Calculated properties

Q: What does WC give for WRe$_2$O$_9$ [P4/mmm, no. 123] (remark: doubtful: it includes the strain energy of another functional's geometry)?
A: The energy of formation is -1.88 eV/atom.

Q: What does r2SCAN+D3(BJ) give for B1 LiCl (+1% biaxial strain in the (001) plane)?
A: The energy relative to the unstrained cell is 0.677 meV/atom and the mean in-plane stress, positive in tension is 0.754 GPa.

Task: estimate the revPBE result for MgCdSiGeO$_6$ [R3, no. 146] (+1.5% biaxial strain in the (0001) plane).
Answer: calculated smallest direct gap 2.745 eV

Q: What does PET-MAD-S 1.6 (machine-learned potential) give for Ag$_6$InBi [Pmm2, no. 25]?
A: The shear modulus (Hill average) is 18.30 GPa, the Young's modulus (Hill average) is 50.72 GPa, the Poisson's ratio (Hill average) is 0.386, the longitudinal speed of sound in a polycrystal is 3.090 km/s, the transverse speed of sound in a polycrystal is 1.332 km/s and the elastic Debye temperature is 166.3 K.

Q: What does DFT-PBEsol give for Al$_5$GaAs$_6$ [P31m, no. 157]?
A: The density is 3.955 g/cm³, the mean distance to the nearest neighbour is 2.456 Å, the lattice constant a is 6.938 Å, the lattice constant c is 6.588 Å and the mean distance from the As site to its 4 nearest neighbours is 2.459 Å.

Q: What does PBE+D3 give for ordered Hg$_{0.5}$Zn$_{0.5}$S [P3m1, no. 156] (remark: doubtful: it includes the strain energy of another functional's geometry)?
A: The energy of formation is -0.54 eV/atom.

Q: What does DFT (LDA) give for TaSbO$_5$ [I4mm, no. 107] (at 20 GPa)?
A: The volume is 15.3 Å³/atom.

Task: estimate the MACE-MPA-0 (machine-learned potential) result for MnRuNiGe [F-43m, no. 216] (remark: without LO-TO splitting).
Answer: top optical phonon 221 cm-1

Q: What does DFT (LDA) give for C11b NbSi$_2$ (+1% biaxial strain in the (001) plane)?
A: The volume is 14.5 Å³/atom.
When unstrained NbSi2 (P6222) is measured, the volume is 14.60 Å³/atom (diffraction).

Q: What does GFN1-xTB (tight binding) give for In$_5$AlN$_6$ [Cm, no. 8]?
A: The volume is 16.5 Å³/atom.

Q: What does PBE+D3(BJ) give for cubic InN (-2% biaxial strain in the (001) plane)?
A: The lowest optical phonon at the zone centre (negative if imaginary) is 452.9 cm⁻¹.

Task: estimate the SevenNet-0 (machine-learned potential) result for CaMgSnO$_4$ [I4mm, no. 107].
Answer: volume 13.5 Å³/atom

Task: estimate the DFT-PBEsol result for AuNi3Sn4 [P2/m].
Answer: energy of formation -0.27 eV/atom

Q: What does r2SCAN+rVV10 give for ordered Sn$_{0.875}$Si$_{0.125}$ [P-43m, no. 215] (remark: doubtful)?
A: The shear modulus (Hill average) is 21.05 GPa, the Young's modulus (Hill average) is 55.31 GPa, the elastic constant C11 is 70.97 GPa, the elastic constant C12 is 38.74 GPa, the elastic constant C44 is 25.17 GPa and the Poisson's ratio (Hill average) is 0.314.

Q: What does PET-OMat-S (machine-learned potential) give for BaSrTi$_2$O$_6$ [Fm-3m, no. 225]?
A: The volume is 12.7 Å³/atom.

Task: estimate the DFT-r2SCAN result for wurtzite AlSb (-1.5% uniaxial strain along [0001]).
Answer: lattice constant a 4.371 Å, lattice constant c 7.076 Å, density 4.220 g/cm³, mean distance to the nearest neighbour 2.664 Å, shortest distance from Sb to its first shell of neighbours 2.664 Å and longest distance from Sb to its first shell of neighbours 2.671 Å
As measured, unstrained AlSb (F-43m) has a density of 4.26 g/cm³ (300 K).

Q: What does Stillinger-Weber (force field) give for ordered HgS$_{0.875}$Se$_{0.125}$ [P3m1, no. 156]?
A: The volume is 25.5 Å³/atom.

Q: What does DFT-PBEsol give for W$_2$CSi [R-3m, no. 166]?
A: The density of states within about 0.2 eV of the Fermi level is 0.623 states/eV per atom and the mean Fermi velocity is 5.142 10⁵ m/s.

Task: estimate the GW (G₀W₀@PBE) result for ordered Sn$_{0.5}$Ge$_{0.5}$O$_2$ [Cmmm, no. 65].
Answer: calculated smallest direct gap 2.661 eV

Task: estimate the Stillinger-Weber (force field) result for Cd4SSeTe2 [P3m1, no. 156] (P3m1 order with 10% unlike pairs).
Answer: energy relative to the P3m1 order with 20% unlike pairs -0.113 meV/atom

Task: estimate the DFT-PBEsol result for ScGaO$_3$ [R3c, no. 161] (-3% uniaxial strain along [0001], other dimensions held).
Answer: mean distance to the nearest neighbour 1.948 Å, shortest distance from Ga to its first shell of neighbours 1.923 Å and longest distance from Ga to its first shell of neighbours 2.070 Å

Task: estimate the DFT-r2SCAN result for ordered Sc$_{0.5}$In$_{0.5}$N [R-3m, no. 166].
Answer: density 6.458 g/cm³ and mean distance to the nearest neighbour 2.278 Å

Task: estimate the DFT-PBE result for AlCu [R-3m, no. 166].
Answer: density of states within about 0.2 eV of the Fermi level 0.329 states/eV per atom and mean Fermi velocity 9.242 10⁵ m/s

Task: estimate the PET-OMat-S (machine-learned potential) result for RuCo [Pm-3m, no. 221].
Answer: energy of formation 0.33 eV/atom

Task: estimate the DFT-PBE result for rock-salt NaCl [Fm-3m, no. 225].
Answer: hole mass (harmonic mean over directions) 1.367 m_e

Q: What does SevenNet-0 (machine-learned potential) give for Sr$_2$TiNbO$_6$ [P4/mmm, no. 123]?
A: The elastic constant C44 is 67.21 GPa, the Poisson's ratio (Hill average) is 0.293, the longitudinal speed of sound in a polycrystal is 7.174 km/s, the transverse speed of sound in a polycrystal is 3.879 km/s and the elastic Debye temperature is 547.8 K.

Q: What does HSE03 give for In$_2$GaP$_2$Bi [P3m1, no. 156]?
A: The calculated band gap is 0.00 eV.

Q: What does rev-vdW-DF2 give for ordered W$_{0.5}$Mo$_{0.5}$Te$_2$ [P-6m2, no. 187]?
A: The density is 8.606 g/cm³ and the mean distance to the nearest neighbour is 2.734 Å.

Task: estimate the PBE+U result for SrMo2Cr2O9 [I4/mmm].
Answer: volume 14.1 Å³/atom

Q: What does PET-OMAD-S (machine-learned potential) give for TiRh2CuAl8 [Cmmm] (remark: without LO-TO splitting)?
A: The top optical phonon is 451 cm-1.

Q: What does DFT-PBEsol give for HfP2S6 [Fdd2] (remark: doubtful)?
A: The mean electron mass is 1.69 m_e.

Q: What does DFT-r2SCAN give for NbGe$_2$ [Fddd, no. 70]?
A: The density of states at the Fermi level is 0.385 states/eV per atom.